Q: What does optB88-vdW give for SnIn7Sb6As2 (Fmm2) (near pair) (remark: doubtful)?
A: The net spin magnetisation per cell is 0.393 Bohr magnetons and the largest on-site spin moment is 0.040 Bohr magnetons.

Task: estimate the r2SCAN result for the (010) Pt2Mo-type Ni2V surface (Immm) (5.3 Å thick) (remark: doubtful: it includes the strain energy of another functional's geometry).
Answer: surface formation energy 3.03 J m⁻²

Q: What does vdW-DF-C09 give for the (11-20) Zn3MgO4 surface (P3m1) (4.9 Å thick)?
A: The theoretical lowest direct band-gap energy E_dir is 2.074 eV.
As measured, Mg0.25Zn0.75O (alloy, wurtzite, P63mc) has a band gap of 3.8 eV (film, 300 K, optical absorption).

Q: What does r2SCAN give for a Si_As center in lautite (CuAsS) (Pnma) (site fraction 1/8)?
A: The substitution energy E_sub is -0.20 eV.